First-principles data

| Crystal | Space group | measured | Theory | Cell volume per atom [Å^3/atom] |
|---|---|---|---|---|
| Cu3B5O9 | P212121 | - | DFT-r2SCAN | 9.1 |
| TlIn7N8 | P3m1 | - | r2SCAN+rVV10 | 15.7 |
| BaLaCuTe3 | Pnma | volume = 32.60 Å³/atom (diffraction) | DFT-r2SCAN | 32.2 |
| NaYMg2S4 | P2/c | - | DFT-r2SCAN | 19.9 |
| LaSn | Pnma | - | DFT-r2SCAN | 32.3 |
| Zr2TaSn2C2 | P-3m1 | - | DFT-r2SCAN | 17.1 |
| lead hafnate | R-3c | PbHfO3 (Pbam): volume = 14.10 Å³/atom (100 K, diffraction) | r2SCAN+U | 13.9 |
| CaB3N | P2_1/c | - | DFT-r2SCAN | 10.2 |
| Ni6Cu3Ga2Si | P-3m1 | - | DFT-r2SCAN | 11.1 |
| Zn3SeO6 | R-3 | - | r2SCAN+rVV10 | 10.3 |
| BaSnGe | P3m1 | - | DFT-r2SCAN | 32.0 |
| Sr5In3 | I4/mcm | volume = 39.25 Å³/atom (diffraction) | DFT-r2SCAN | 39.8 |